DFT results

* Sn3Te2Se (Pnma): DFT (r2SCAN) calculated E_gap 0.54 eV
* GaGe2Si4As (Pmm2), temperature: 300: Boltzmann equation in PET-MAD, on a structure that the potential relaxed and DFT didn't off-diagonal fraction κ_OD/κ_L at 300 K (phonon Boltzmann transport, MLFF) 0.24 %, relative contribution of four-phonon processes to the scattering of heat-carrying modes at 300 K, from the Boltzmann transport equation with a machine-learned potential 6.7 %, phonon MFP at 50% of cumulative κ_L at 300 K from the Boltzmann transport equation with an MLIP 295.1 nm, a-axis lattice thermal conductivity at 300 K (BTE, machine-learned potential) 56.53 W/m-K, lattice thermal conductivity along the b axis at 300 K from the Boltzmann transport equation with a machine-learning potential 51.56 W/m-K, lattice thermal conductivity along the c axis at 300 K (BTE, MLIP) 41.88 W/m-K
* NiTa2O6 (nickel tantalum oxide) (Pbcn): HSE06, on the structure from r²SCAN, of the electrons alone, at long wavelengths index of refraction (n) 2.203, n_max − n_min 0.039
* intermetallic PdGa (Pnma): DFT (r2SCAN) net magnetization 0.00 Bohr magnetons per atom
* Ru2SiS4 (Fd-3m): hybrid DFT (HSE06) calculated E_gap 0.46 eV
* ZrW2N4 (zirconium tungsten nitride) (Pnnm): hybrid DFT (HSE06) calculated E_gap 0.00 eV
* hexagonal La2O3 (P-3m1), carriers: electrons: a model fitted to full electron-phonon transport (PBEsol, on bands fitted to HSE06's) (remark: not converged) n-type PF_max (averaged over directions, model fitted to full electron-phonon matrix elements) 4.1 μW/(cm K²)
* B1 ScS, spin-orbit: if heavy: linear response in r²SCAN electron-phonon coupling strength 0.87 [lab value: electron–phonon coupling constant 0.61 (rocksalt, ceramic, by McMillan's formula, specific heat with McMillan formula)]
* Sn2Sb (tin antimonide) (R-3m): r²SCAN+rVV10 crystallographic density D_x 5.90 g/cm3, energy relative to the most stable decomposition products 30 meV/atom, cohesive energy 3.22 eV/atom, DOS at the Fermi level 0.09 per eV per atom
* CaScTa2O3N3 (R3): HSE06, of the electrons alone, at long wavelengths n_max − n_min 0.231, index of refraction (n) 2.494
* intermetallic TiPt6Sn (P4/mmm): DFT-PBEsol shear modulus G 90 GPa, E 240 GPa
* CoAsS(110) surface (Pmn21), no spin: DFT (r2SCAN) surface formation energy 0.94 J/m^2